First-principles data

compound; space group; case; measured; functional; remark; average volume per atom [Å^3/atom]
Cd2GeSiAs4; No. 82; -; -; r2SCAN+SOC; -; 25
SrGa2Te4; No. 66; -; volume = 32.54 Å³/atom (diffraction); PBEsol; -; 32
BaWO4; No. 141; -; -; HSE06; -; 19
BaBO3; No. 1; at 1.5 GPa; -; r2SCAN; doubtful: two programs disagree under PBEsol; 15
Cs2RbTlCl4; No. 139; +2% uniaxial strain along [001]; -; PET-OMAD-S (machine-learned potential); -; 38
K2AlInO4; No. 10; -; -; r2SCAN; -; 13
Pb3Zn2STe4; No. 8; -; -; PBEsol; -; 34
Sc3HfTa2P6; No. 12; -; -; r2SCAN+rVV10+SOC; -; 17
IrRh3; I4/mmm; -; -; optB88-vdW; -; 14
Au3InBi2; No. 139; -; -; PBEsol; -; 24
LiCo2Si; No. 225; -; -; HISS; -; 10
MgNiO2; No. 123; -; -; PBEsol; doubtful; 9